Simulation summary

triclinic B1 Na1 O8 Si3 (space group P-1, no. 2) | revPBE+D3 | volume: 11 Å³ per atom [experimental value: volume = 11.33 Å³/atom (diffraction)]